DFT results

Calculations on a (010) slab of Ta$_2$Nb$_7$ in C2/m, #12 (9.3 Å film) with DFT-PBEsol (remark: doubtful) yield a DOS within ~0.2 eV of E$_F$ of 1.378 states/eV per atom.
Calculations on a substitutional Mo impurity at the Al site in beta1-Cu$_3$Al (1 in 8) with DFT-PBEsol yield a DOS within ~0.4 eV of E$_F$ of 0.410 states/eV per atom, a spin polarization around the Fermi energy of -2.59 %, a net spin magnetization integrated over the cell of 1.647 μB and a max. atomic spin moment m$_s$ of 0.798 μB.
With DFT-r2SCAN, we obtain for a neutral Si monovacancy in ThCo$_9$Si$_2$ in I4$_1$/amd, #141 (24-atom cell) a DOS within ~0.4 eV of E$_F$ of 0.911 states/eV per atom, a spin polarization around the Fermi energy of -51.01 % and a max. atomic spin moment m$_s$ of 1.798 μB.
With DFT-r2SCAN, we obtain for a (100) slab of K$_2$SnBr$_4$ in C2/m, #12 (12.4 Å film) an ionisation energy of 6.50 eV.
Calculations on a substitutional Ni impurity at the Sn site in Au$_5$Sn in R32, #155 (1 in 4) with DFT-r2SCAN yield a DOS within ~0.4 eV of E$_F$ of 0.398 states/eV per atom.
Experiment gives BeGeN2 (Pmc21) a band gap of 4.9 eV (powder, diffuse reflectance). Calculations on BeGeN$_2$ in Pna2$_1$, #33 with HISS yield a calculated bandgap energy of 6.04 eV.
With v2-sregTM, we obtain for a substitutional Sn impurity at the In site in AgZnIn in P3m1, #156 (1 in 9) a DOS within ~0.4 eV of E$_F$ of 0.333 states/eV per atom.
With DFT-HSE06, we obtain for a (110) slab of pyrite PdN$_2$ in Pa$\bar{3}$, #205 (3.4 Å film) a calculated bandgap energy of 0.31 eV.